Computed values

* Sr [R-3m]: r2SCAN volume 56.6 Å³ per atom [measured: Sr (Fm-3m): volume = 56.32 Å³/atom (diffraction)]
* C7H8AgN3O4 [P-1]: r2SCAN+rVV10 electrons per atom (filled shells, N 2p) 2.9, band centre from the valence band top (filled shells, N 2p) -5.84 eV, electrons per atom (filled shells, H 1s) 0.6, band centre from the valence band top (filled shells, H 1s) -5.94 eV
* CoSbF5 [C2/c]: r2SCAN+U electron mass (at 8° from [10−1]) 4.8 m_e, electron mass (at 12° from [101]) 7.9 m_e, electron mass (along b) 10 m_e
* Ni2Te3O8 [C2/c]: r2SCAN+U largest spin moment within a sphere 1.70 μB, best other order less best altermagnet -4.9 meV per magnetic atom